Simulation summary

chalcopyrite CuAlSe2 in I-42d by rVV10 => formation enthalpy -0.6 eV atom⁻¹
Sr2Si5N8 in Pmn2_1 by HSE06 hybrid DFT => formation enthalpy -1.3 eV atom⁻¹
Tl3TaS4 in I-43m by HSE06+D3 => formation enthalpy -0.7 eV atom⁻¹
BaCoF4 in Cmc2_1 by PBE0 => formation enthalpy -3.3 eV atom⁻¹
PdH in Fm-3m by RPBE => formation enthalpy 0.0 eV atom⁻¹
Li2PbGeS4 in I-42m by vdW-DF-cx => formation enthalpy -0.9 eV atom⁻¹
Na2ZnGe2Se6 in I4/mcm by r2SCAN meta-GGA => formation enthalpy -0.7 eV atom⁻¹
molybdenum borocarbide in Cmcm by B3LYP => formation enthalpy -0.2 eV atom⁻¹
orthorhombic strontium plumbate by vdW-DF-cx => formation enthalpy -1.9 eV atom⁻¹ [measured: formation enthalpy = -949.4 kJ/mol (powder, 298.15 K, isoperibol solution calorimetry in 6M HCl)]
indium fluoride in R-3c by r2SCAN meta-GGA => formation enthalpy -2.8 eV atom⁻¹ [measured: formation enthalpy = -1189.9 kJ/mol (298 K)]
lanthanum calcium oxyborate in Cm by RPBE => formation enthalpy -2.8 eV atom⁻¹
T′-neodymium cuprate in I4/mmm by HSE06 hybrid DFT => formation enthalpy -2.7 eV atom⁻¹
orthorhombic PdSe2 in Pbca by vdW-DF3-opt2 => formation enthalpy -0.3 eV atom⁻¹
aluminum tungstate in Pbcn by RPBE => formation enthalpy -2.3 eV atom⁻¹
D022 VAl3 in I4/mmm by DFT (PBE) => formation enthalpy -0.3 eV atom⁻¹ [measured: formation enthalpy = -111 kJ/mol (at 298 K, by calorimetry)]
perovskite barium zirconium sulfide by r²SCAN0 => formation enthalpy -2.2 eV atom⁻¹
Rh2Si in Pnma by DFT (PBE) => formation enthalpy -0.7 eV atom⁻¹
CdI2-type magnesium iodide by optB86b-vdW => formation enthalpy -1.1 eV atom⁻¹ [measured: formation enthalpy = -367 kJ/mol (298 K)]
barium manganese fluoride in Cmc2_1 by BEEF-vdW => formation enthalpy -3.3 eV atom⁻¹
pyrochlore lanthanum hafnate in Fd-3m by vdW-DF3-opt2 => formation enthalpy -3.8 eV atom⁻¹
HfAg in P4/nmm by r²SCAN-L => formation enthalpy -0.1 eV atom⁻¹
orthorhombic silver chromate by r2SCAN meta-GGA => formation enthalpy -1.2 eV atom⁻¹ [measured: formation enthalpy = -731.74 kJ/mol (298 K)]
red bronze KMo3O9 by DFT (PBE) => formation enthalpy -2.0 eV atom⁻¹
zirconium triiodide in Pmmn by r²SCAN+D3 => formation enthalpy -1.1 eV atom⁻¹ [measured: ZrI3 (phase not stated): formation enthalpy = -397.48 kJ/mol, or -1.0299 eV/atom (298 K)]